Simulation summary

diindium trioxide (C2/m) (on the lattice of Sc2O3) was studied in DFT-r2SCAN, where its calculated smallest direct gap equals 1.992 eV. In the lab, unstrained In2O3 (cubic, Ia-3) shows a band gap of 2.8 eV.
Within revPBE0, MgCd3Se2Te2 (Cmm2) is found to have a calculated smallest direct gap of 2.452 eV.
Within DFT-r2SCAN, SrAgI5Br (P1) (remark: doubtful: it includes the strain energy of another functional's geometry) is found to have an energy of mixing from SrAgBr6 and SrAgI6 in the P-1 structure of 14.62 meV/atom.
Within PET-MAD-S 1.6 (machine-learned potential), Ti2IrRh3Sn2 (C222) is found to have a transverse speed of sound in a polycrystal of 2.579 km/s and an elastic Debye temperature of 343.9 K.
ZrN (P-62m) (+2.4% biaxial strain in the (0001) plane, other dimensions held) was studied in DFT-PBEsol, where its lowest optical phonon at the zone centre (negative if imaginary) equals 122.4 cm⁻¹.
In4BAs3Sb2 (Cm) was studied in DFT-r2SCAN, where its density equals 5.695 g/cm³, its mean distance to the nearest neighbour equals 2.481 Å, its lattice constant a equals 14.10 Å, its lattice constant b equals 4.244 Å, its lattice constant c equals 10.41 Å and its β of the conventional cell equals 118.6 °.
Within DFT-r2SCAN, defect chalcopyrite cadmium aluminum selenide is found to have a static dielectric constant of 8.4.
sodium hydride (R3m) was studied in BLYP, where its calculated band gap equals 3.27 eV.
Al4Sb3As (R-3m) was studied in DFT-r2SCAN, where its volume equals 22.1 Å³ per atom.
ZnZrO3 (R-3) was studied in DFT-PBEsol, where its bulk modulus equals 166 GPa.
ordered GaP0.8Sb0.2 (Imm2) was studied in r2SCAN+D4, where its hole mass (harmonic mean over directions) equals 0.277 m_e.
pyrite-type germanium(IV) oxide was studied in DFT-r2SCAN, where its volume equals 8.6 Å³ per atom. Experiment gives GeO2 (P42/mnm) a volume of 9.26 Å³/atom (diffraction).
Within GFN1-xTB (tight binding), tungsten triselenide (Im-3) (remark: without LO-TO splitting) is found to have a highest zone-center phonon of 277 cm⁻¹.
Within DFT-PBEsol, Ag2InO4 (I41/a) is found to have a density of states within about 0.4 eV of the Fermi level of 0.468 states/eV per atom, a shear modulus (Hill average) of 32.59 GPa, a Young's modulus (Hill average) of 90.94 GPa, an elastic constant C11 of 215.5 GPa, an elastic constant C12 of 129.9 GPa and an elastic constant C13 of 102.3 GPa.
Within DFT-HSE06, Ti3MoRu2 (Cmmm) is found to have a density of states within about 0.2 eV of the Fermi level of 0.585 states/eV per atom.
Within DFT-PBEsol, B2 TiRh (Pm-3m) is found to have a volume of 14.5 Å³ per atom. Experimentally, TiRh (P4/mmm) has a volume of 14.60 Å³/atom (diffraction).
Within DFT-r2SCAN, MoSi2-type Cr2Al (-1.6% biaxial strain in the (110) plane) is found to have a strain normal to the (110) plane of 1.029 %.
Within HLE16, Sr4N2HI (R-3m) is found to have a calculated band gap of 2.89 eV.
Within DFT-PBEsol, ScV2N (Cmmm) is found to have a lowest optical phonon at the zone centre (negative if imaginary) of 199.4 cm⁻¹.
Within DFT-r2SCAN, AlSc4InN6 (P3m1) is found to have an electron effective mass of 0.40 electron masses.
ScRhPt2 (P4/mmm) (+1% uniaxial strain along [100]) was studied in PET-OMat-S (machine-learned potential), where its volume equals 15.8 Å³ per atom.
Within r2SCAN+rVV10, ordered PtSi0.75Ge0.25 (Pm) (-3% uniaxial strain along [001]) is found to have a density of states within about 0.2 eV of the Fermi level of 0.219 states/eV per atom, an energy relative to the unstrained cell of 8.492 meV/atom and a uniaxial stress, positive in tension of -5.911 GPa.
Within DFT-r2SCAN, zinc monoxide (-3% biaxial strain in the (10-10) plane) is found to have an energy relative to the unstrained cell of 12.18 meV/atom and a mean in-plane stress, positive in tension of -5.397 GPa.
CuCNTe (P63mc) was studied in DFT-r2SCAN (remark: without LO-TO splitting), where its highest zone-center phonon equals 2210 cm⁻¹.
Within PET-OMat-S (machine-learned potential), AuInAg2 (P4/mmm) is found to have a lowest optical phonon at the zone centre (negative if imaginary) of 56.20 cm⁻¹.
Within DFT-r2SCAN, YScAu2Ge2 (P3m1) (+0.8% biaxial strain in the (0001) plane) (remark: without LO-TO splitting) is found to have a highest zone-center phonon of 232 cm⁻¹.
Zn6SeTe5 (P3m1) was studied in DFT-r2SCAN, where its density equals 5.560 g/cm³, its mean distance to the nearest neighbour equals 2.597 Å, its lattice constant a equals 4.265 Å, its lattice constant c equals 21.04 Å and its mean distance from the Zn site to its 4 nearest neighbours equals 2.618 Å.
Within BLYP, MgCdZn2S4 (P-42m) is found to have a calculated band gap of 2.02 eV.
Sb3GaAlN5 (R3m) was studied in DFT-HSE06, where its density of states within about 0.2 eV of the Fermi level equals 0.205 states/eV per atom.
Within BLYP, gallium orthoniobate (F-43m) is found to have a bulk modulus of 81 GPa.
Within DFT-PBEsol, Hg3MoN4 (Pmn21) (remark: without LO-TO splitting) is found to have a highest zone-center phonon of 807 cm⁻¹.
Within WC, Nb3V3Ir2 (R32) is found to have a density of states within about 0.4 eV of the Fermi level of 0.871 states/eV per atom.